quartz (silicon dioxide) (P3₁21, no. 152), -1% (0001) biaxial strain
functional: Vashishta (force field)
frequency of the lowest Γ-point optical mode (negative values denote imaginary frequencies): 116.2 cm-1

BFN (Ba₂FeNbO₆) (I4/mmm, no. 139)
functional: PET-OMat-S (machine-learned potential)
ΔE relative to the P4/mmm ordered structure (33% unlike pairs): -30.66 meV atom⁻¹

GeNi₄Pt₄Si₇ (Pm, no. 6), ε_biax = -3.6% in the (001) plane, all other strains zero
functional: DFT-PBE
⟨dNN⟩: 2.318 Å
shortest Ge–neighbor distance in the first coordination shell: 2.351 Å
d_max from Ge to its first coordination shell: 2.625 Å

Ba₄O₁₀Ti₃ (Cmce, no. 64), +2.4% strain applied along the [010] axis
functional: DFT-PBEsol
unit-cell parameter a: 5.630 Å
unit-cell edge length b: 5.771 Å
unit cell dimension c: 28.84 Å
D_calc: 6.046 g/cm³
⟨dNN⟩: 2.123 Å
shortest Ba–neighbor distance in the first coordination shell: 2.705 Å

chloromagnesite (magnesium dichloride)
functional: DFT-HSE06
theoretical energy band gap: 6.99 eV
expt.: band gap = 7.5 eV (estimated from Cl K X-ray emission and absorption spectra)

LiMg₂Sn (Cm, no. 8), applied [100]–[010] shear of +1.5%
functional: PET-MAD-S 1.6 (machine-learned potential)
remark: doubtful: it relaxed to a cell whose proportions differ from the given one's by over 8%
strain-induced change in total energy: 0.185 meV atom⁻¹
shearing stress (τ): 0.181 GPa

ordered Si₀.₅Ge₀.₅ (Pmma, no. 51), +2.4% strain applied along the [001] axis
functional: DFT-PBE
frequency of the lowest Γ-point optical mode (negative values denote imaginary frequencies): 101.6 cm-1

AlBN₂ (P3m1, no. 156), ε_biax = -4.5% in the (0001) plane, all other strains zero
functional: DFT (LDA)
theoretical energy band gap: 3.44 eV

O₇ScSi₂Y (C2, no. 5), +0.75% (001) biaxial strain
functional: DFT (LDA)
remark: doubtful
mh* (harmonic average over directions): 2.304 mₑ

HfTi3O8 (I-42m)
functional: GLLB-SC
theoretical energy band gap: 4.58 eV

zinc-blende ZnO
functional: RPBE
remark: without LO-TO splitting
maximum zone-center phonon frequency (no LO-TO splitting): 340 cm-1
expt.: ZnO (P63mc): highest zone-centre phonon = 552 cm⁻¹ (the silent B1 mode, at 10 K, by inelastic neutron scattering, on a single crystal)

FHg₂P (R3m, no. 160)
functional: DFT-PBEsol
unit-cell parameter a: 4.218 Å
unit cell dimension c: 18.00 Å
D_calc: 8.105 g/cm³
⟨dNN⟩: 2.456 Å
shortest P–neighbor distance in the first coordination shell: 2.434 Å
d_max from P to its first coordination shell: 2.453 Å

lithium indium oxide (LiInO₂) (I4₁/amd, no. 141), -3.6% (001) biaxial strain
functional: PET-MAD-S 1.6 (machine-learned potential)
frequency of the lowest Γ-point optical mode (negative values denote imaginary frequencies): 142.6 cm-1

ordered Zr₀.₅Hf₀.₅O₂ (P4/mmm, no. 123)
functional: MACE-MPA-0 (machine-learned potential)
frequency of the lowest Γ-point optical mode (negative values denote imaginary frequencies): -200.3 cm-1

CdMg₂O₄Zn (P3m1, no. 156), +3.6% (11-20) biaxial strain
functional: DFT-PBE
strain-induced change in total energy: 17.86 meV atom⁻¹
mean biaxial stress (tension positive): 6.211 GPa

ordered Sc₀.₅In₀.₅N (P2/m, no. 10)
functional: DFT (LDA)
remark: doubtful: it includes the strain energy of another functional's geometry
ΔHf: -1.12 eV atom⁻¹

Ge₃S₂Se (P-3m1, no. 164)
functional: DFT-r2SCAN
ΔHf: -0.14 eV atom⁻¹

N₂S₂SiV₂ (P-6m2, no. 187), -0.8% (0001) biaxial strain
functional: MACE-MPA-0 (machine-learned potential)
frequency of the lowest Γ-point optical mode (negative values denote imaginary frequencies): 74.44 cm-1

NbW₆ (C2/m, no. 12)
functional: PET-OMAD-S (machine-learned potential)
ΔHf: -0.02 eV atom⁻¹

monoclinic zirconium dioxide (P2₁/c, no. 14), -3% (001) biaxial strain
functional: HSE06@PBE
theoretical direct band gap: 5.965 eV
expt.: unstrained ZrO2 (monoclinic, P21/c): smallest direct gap = 5.3 eV (electron energy loss spectroscopy)

zinc-blende beryllium sulphide (F-43m, no. 216), -3% strain along the [001] axis, no transverse cell relaxation
functional: DFT-PBE
electron band mass: 0.38 mₑ

B₂Os₂Th (Fddd, no. 70), +1.5% (010) biaxial strain
functional: DFT-r2SCAN
d_max from B to its first coordination shell: 2.169 Å
perpendicular strain ε⊥ along the (010) normal: -1.095 %

Ta3Ga2 (P4/mbm)
functional: PET-OMat-S (machine-learned potential)
ΔHf: -0.26 eV atom⁻¹

AsIn₈PSb₆ (Imm2, no. 44), -0.75% strain applied along the [100] axis
functional: DFT-PBE
strain-induced change in total energy: 0.343 meV atom⁻¹
stress along the uniaxial loading direction (positive for tension): -0.424 GPa

Ag₂KPS₄ (I-42m, no. 121), ε_biax = +3% in the (100) plane, all other strains zero
functional: PET-MAD-S 1.6 (machine-learned potential)
strain-induced change in total energy: 9.865 meV atom⁻¹
mean biaxial stress (tension positive): 2.092 GPa

CN₂NbV₂ (Immm, no. 71)
functional: PET-MAD-S 1.6 (machine-learned potential)
Hill shear modulus: 133.6 GPa
E_VRH: 344.1 GPa

Na3ScF6 (P21/c)
functional: PET-MAD-S 1.6 (machine-learned potential)
ΔHf: -3.55 eV atom⁻¹

sodium bismuth sulfide (NaBiS₂) (R-3m, no. 166), at p = 3 GPa
functional: DFT-PBEsol
remark: without LO-TO splitting
maximum zone-center phonon frequency (no LO-TO splitting): 265 cm-1

CaCo₄O₈ (R-3m, no. 166), -1% strain applied along the [0001] axis
functional: PET-OMat-S (machine-learned potential)
strain-induced change in total energy: 0.416 meV atom⁻¹
stress along the uniaxial loading direction (positive for tension): -1.097 GPa

ordered GeS₀.₅Se₀.₅ (Pm, no. 6)
functional: HSE06@PBE
theoretical energy band gap: 1.58 eV
expt.: GeS0.5Se0.5 (alloy, Pnma): band gap = 1.38 eV (polarised absorption and photoreflectance)

Al₂BiO₆Sc (R3, no. 146), -0.8% strain applied along the [1-100] axis
functional: DFT-PBE
strain averaged over the two transverse directions: 0.235 %

HfO₈Ti₂Zr (Imm2, no. 44), +1.6% (001) biaxial strain
functional: MACE-MPA-0 (machine-learned potential)
atomic volume: 12.1 Å³ per atom